- HfRh3 in Pm-3m: BLYP mean atomic volume 16.1 Å3/atom [experimental value: volume = 14.96 Å³/atom (diffraction)]
- kesterite Cu2ZnGeS4 in I-4: B3LYP mean atomic volume 19.9 Å3/atom
- NbIr in P4/mmm: OFR2 modulus of elasticity in shear (isotropic) 110 GPa, isotropic modulus of elasticity E 292 GPa, Poisson's ratio of a randomly oriented polycrystal 0.326, single-crystal elastic constant C11 459 GPa, single-crystal elastic constant C12 153 GPa, single-crystal elastic constant C13 206 GPa [experimental value: Young's modulus = 268 GPa (L1_0)]
- skutterudite CoAs3 in Im-3: PBE+U (remark: without LO-TO splitting) highest Γ-point phonon frequency 311 cm-1
- orthorhombic LaGaO3 in Pnma, on the r2SCAN structure: HISS calculated minimum direct energy gap 6.49 eV [experimental value: band gap = 4.4 eV]
- Ag7AsS6 in P213: DFT (PBE) mean atomic volume 21.4 Å3/atom [experimental value: volume = 20.52 Å³/atom (diffraction)]
- CdCl2-type NiCl2 in R-3m: PBEsol+U (remark: of the electrons alone, at long wavelengths, on the crystal relaxed again in that, with a U of 6.2 eV on Ni; relaxed again to a c axis 9% longer than its ground state's) refractive index n 1.88, optical birefringence 0.322
- Li$_2$Pt$_3$B in P4$_3$32: BLYP mean atomic volume 13.9 Å3/atom [experimental value: volume = 12.84 Å³/atom (diffraction)]